Computed values

Formula & Space group & System & Theory & Remark & Result & experiment \\
\hline
Cs2Pb2BrCl5 & I4/mmm & - & PET-MAD-S 1.6+D3(BJ) (machine-learned potential) & - & bulk modulus 25 GPa & - \\
CdCl2 (cadmium chloride) & R-3m & two-dimensional crystal, 2-layer & LDA (VWN) & - & calculated energy band gap 3.44 eV & bulk CdCl2 (R-3m): band gap 6.4 eV (single crystal, near-normal-incidence reflectance) \\
PtNiGe2 (010) & Pmc21 & film 11.9 angstroms in thickness & PBEsol & - & ⟨dNN⟩ 2.390 Å; geometric slab thickness excluding atomic radii 10.47 Å; separation of the closest pair of atoms 2.360 Å & - \\
TiO2 (titanium dioxide) & Pnma & (010) slab, film 7.5 angstroms in thickness & PBE & - & surface energy per unit area 0.35 J m-2 & TiO2 (rutile, P42/mnm): mean surface energy 2.2 J/m² (surface enthalpy) \\
ordered ZnS0.75Se0.25 & Pmm2 & - & PBEsol & - & calculated largest Eg near the Fermi energy 1.738 eV; calculated energy gap between occupied and unoccupied states 1.738 eV & - \\
La3Si2 & P4/mbm & Al atom occupying a Si lattice site (Al_Si), 1 in every 12 substituted & PBEsol & - & density of states N(E) averaged over approximately EF ± 0.4 eV 1.018 states/eV per atom & - \\
Cu2InGaSe4 & I-4 & - & PBEsol & - & a 5.672 Å; lattice parameter c 11.35 Å & - \\
Sn5Si3 & P-43m & - & PW91 & doubtful: it includes the strain energy of another functional's geometry & E_f 0.14 eV per atom & - \\